Q: What does PET-OMat-S (machine-learned potential) give for tetragonal silicon disulfide?
A: The volume is 23.3 Å³ per atom.
As measured, it has a volume of 21.34 Å³/atom (diffraction).

Q: What does PET-OMAD-S (machine-learned potential) give for Ti3InN4 (space group Pm-3m)?
A: The vt (polycrystal) is 4.624 km/s and the elastic-constant Debye temperature TD is 706.4 K.

Task: estimate the GGA-PBE result for Al2PAs (space group P3m1) (ε_biax = +1.2% in the (11-20) plane).
Answer: harmonic average of the effective mass of holes over crystal directions 0.311 m0, strain energy Es 2.995 meV/atom and average of the two in-plane principal stresses (tension taken as positive) 1.820 GPa

Task: estimate the r2SCAN+rVV10 result for Sc2InN3 (space group I4/mmm) (ε_biax = +0.75% in the (001) plane) (remark: doubtful).
Answer: harmonic average of the effective mass of holes over crystal directions 0.397 m0

Task: estimate the DFT-LDA result for B2AsSb (space group R3m) (at 8 GPa).
Answer: harmonic average of the effective mass of holes over crystal directions 0.232 m0

Q: What does PET-OMAD-S (machine-learned potential) give for Hf3NbB8 (space group P6/mmm)?
A: The bulk modulus is 230 GPa.

Task: estimate the r²SCAN result for B32 LiGa (remark: doubtful).
Answer: electronic density of states near the Fermi level (within about 0.4 eV) 0.092 states/eV per atom

Task: estimate the r²SCAN result for NiCuSn (space group P3m1) (remark: without LO-TO splitting).
Answer: highest phonon wavenumber at q = 0 (without LO–TO splitting) 223 cm^-1